Calculations on GeTiO₄ [P6₃, #173] with HSE yield a calculated Eg^dir of 6.123 eV.
Calculations on strontium cerium oxide [P3m1, #156] ((0001)-plane biaxial strain: -3%) with GGA-PBE yield a calculated Eg^dir of 2.016 eV.
In experiments on BiNa3O4 (monoclinic, P2/c), the band gap is 2.61 eV (powder). Calculations on BiNa₃O₄ [Cmmm, #65] with GGA-PBE yield a calculated Eg^dir of 0.890 eV.
With GLLB-SC, we obtain for GaIn₃Se₂S₂ [P3m1, #156] ((0001)-plane biaxial strain: -4.5%) a calculated Eg^dir of 2.012 eV.
Calculations on ZrSnGe₂Si₂N₈ [Pm, #6] with r²SCANh yield a calculated Eg^dir of 2.993 eV.
Calculations on NaKH₂Te₂ [Pm, #6] (uniaxial strain ∥ [010]: +2.4%) with GW (G0W0 from PBE) yield a calculated Eg^dir of 3.739 eV.
Calculations on 2H-copper aluminum dioxide with HSE03 yield a calculated Eg^dir of 3.804 eV.
With GW (G0W0 from PBE), we obtain for NiPtTi₂Ge₂ [P4̄m2, #115] a calculated Eg^dir of 0.934 eV.
Measurements on Hf2SSe3 (alloy, P-3m1) find a band gap of 1.35 eV (300 K, optical absorption edge). Calculations on Hf₂SSe₃ [P3m1, #156] with HSE yield a calculated Eg^dir of 2.020 eV.
As measured, Al0.5In0.5N (alloy, wurtzite, P63mc) has an optical gap of 2.56 eV (film, sputtered on sapphire, degenerate n-type 10^20-10^21 cm-3, Burstein-Moss shifted). Calculations on AlInN₂ [P3m1, #156] with GW (G0W0 from PBE) yield a calculated Eg^dir of 1.788 eV.
Experiment gives CuBr (F-43m) a band gap of 2.94 eV (298 K). Calculations on γ-CuBr [F-43m] with HSE yield a calculated Eg^dir of 2.131 eV.
With GW (G0W0 from PBE), we obtain for Al₂GaAs₃ [P3m1, #156] (uniaxial strain ∥ [11̄00]: -0.8%) a calculated Eg^dir of 1.959 eV.